Calculated properties

formula & symmetry & system & theory & remark & result & expt. \\
\hline
Sr$_{2}$AuSb & Fm-3m, cubic & neutral Au vacancy defect, calculated in a cell of 32 atoms & r2SCAN+D4 & - & maximum local spin moment 0.050 μB & - \\
(10-10) TaCrN surface & P31m, trigonal & 13.1 Å thick & r2SCAN+rVV10 & - & maximum local spin moment 2.372 μB & - \\
CuAs3O8 & C2/m & Ni substituting for Cu, 1 in 4 & r2SCAN meta-GGA & - & maximum local spin moment 1.718 μB & - \\
(110) K$_{3}$CrH$_{6}$ surface & Fm-3m, cubic & 5.9 Å thick & HSE12s & - & maximum local spin moment 2.449 μB & - \\
Np$_{2}$Pd$_{2}$In & P4/mbm, tetragonal & Ga atom occupying an In lattice site, 1 out of 6 & rVV10 & not the ground state & maximum local spin moment 3.423 μB & - \\
UO2 & Fm-3m & - & SCAN+rVV10 & - & maximum local spin moment 2.043 μB & ordered moment = 1.8 μB (fluorite, for U, 0 K) \\
Ca$_{2}$NiTe$_{4}$O$_{10}$Cl$_{2}$ & P-1, triclinic & - & DFT (PBEsol) & - & maximum local spin moment 1.493 μB & - \\
MnHgC$_{4}$N$_{4}$S$_{4}$ & I-4, tetragonal & - & r2SCAN+rVV10 & doubtful: it relaxed to a cell whose proportions differ from the given one's by over 8% & maximum local spin moment 4.123 μB & - \\
rhombohedral Ba2 La1 O6 Ru1 & R3̄ & - & r2SCAN meta-GGA & not the ground state & maximum local spin moment 1.820 μB & Ba2 La1 O6 Ru1 (P-1): ordered moment = 1.96 μB (powder, for Ru, neutron diffraction) \\
MnAuO3 & P21/m & (100) surface, 13.3 Å film & LDA+U & not the ground state & maximum local spin moment 3.796 μB & - \\
La2MnAuN & P4/mmm & - & HSE06 hybrid DFT & - & maximum local spin moment 3.684 μB & - \\
Li$_{2}$BaMnV$_{2}$O$_{8}$ & P-3, trigonal & - & DFT-LDA & - & maximum local spin moment 4.285 μB & - \\
Ag2Cr3TaS8 & P2/m & - & PBEsol+U & not the ground state & maximum local spin moment 3.231 μB & - \\
PrTlTe2 & R-3m & (11-20) surface, 4.5 Å film & r2SCAN meta-GGA & - & maximum local spin moment 1.950 μB & - \\
NiPtBi$_{2}$O$_{8}$ & P2/m, monoclinic & - & HSEsol & - & maximum local spin moment 1.701 μB & - \\
Rb$_{2}$OsF$_{6}$ & Fm-3m, cubic & - & HSE12 & - & maximum local spin moment 1.689 μB & - \\
LaU$_{3}$As$_{4}$ & Pm-3m, cubic & - & r2SCAN+SOC & doubtful: the cells may be in different spin or electronic states, so their differences needn't come from the stated change & maximum local spin moment 2.279 μB; maximum on-site orbital magnetic moment (absolute value) 1.517 μB & - \\
VHfTaO6 & P42nm & (100) surface, 4.7 Å film & HSE06 hybrid DFT & - & maximum local spin moment 1.555 μB & - \\
(11-20) CsInVCl$_{6}$ surface & P312, trigonal & 13.0 Å thick & r2SCAN+rVV10 & not the ground state & maximum local spin moment 2.564 μB & - \\
Cd4FeOSe4 & I-4 & - & HSE06 hybrid DFT & - & maximum local spin moment 3.553 μB & - \\
ScVCr$_{2}$O$_{6}$ & R3, rhombohedral & - & r2SCAN meta-GGA & - & maximum local spin moment 2.531 μB & - \\
Yb2MnS4 & Fd-3m & - & DFT (PBEsol) & - & maximum local spin moment 3.565 μB & - \\
MoOCl$_{3}$ & C2, monoclinic & - & HISS & doubtful: the result may have an error that comes from the set-up or the analysis & maximum local spin moment 0.505 μB & - \\
(11-20) SrCoAsO$_{6}$ surface & P312, trigonal & 9.7 Å thick & r2SCAN+rVV10 & - & maximum local spin moment 1.233 μB & - \\
MnS2O6F2 & P-3 & - & r2SCAN+rVV10 & - & maximum local spin moment 4.437 μB & - \\
OsO$_{2}$Cl$_{2}$ & I4/mmm, tetragonal & atomically thin sheet, thickness of 3 layers & HISS & doubtful & maximum local spin moment 0.534 μB & - \\
Eu$_{2}$SiS$_{4}$ & P2$_{1}$/m, monoclinic & - & r2SCAN meta-GGA & - & maximum local spin moment 6.925 μB & - \\
Ba$_{2}$CrNbO$_{6}$ & Fm-3m, cubic & - & PBEsol+SOC & not the ground state & maximum local spin moment 2.657 μB; maximum on-site orbital magnetic moment (absolute value) 0.039 μB & - \\
(001) Cd$_{2}$CuP$_{2}$O$_{8}$ surface & P-1, triclinic & 6.5 Å thick & rVV10+U+SOC & - & maximum local spin moment 0.709 μB; maximum on-site orbital magnetic moment (absolute value) 0.102 μB & - \\
CoRe$_{2}$O$_{8}$ & P-3m1, trigonal & atomically thin sheet, 1L & HSE06 hybrid DFT & - & maximum local spin moment 2.724 μB & - \\
Mg$_{3}$MnO$_{4}$ & Pmmm, orthorhombic & - & mBJ & - & maximum local spin moment 4.462 μB & - \\
(110) SrCuMnSe$_{3}$ surface & Cmcm, orthorhombic & 7.5 Å thick & HSE06 hybrid DFT & - & maximum local spin moment 4.333 μB & - \\